Cs2KMnF6 (I4/mmm): theory against experiment

Lattice constant c. Calculations give 9.498 Å with PBE+U. Experiment gives 9.257 Å (single crystal, single-crystal X-ray diffraction).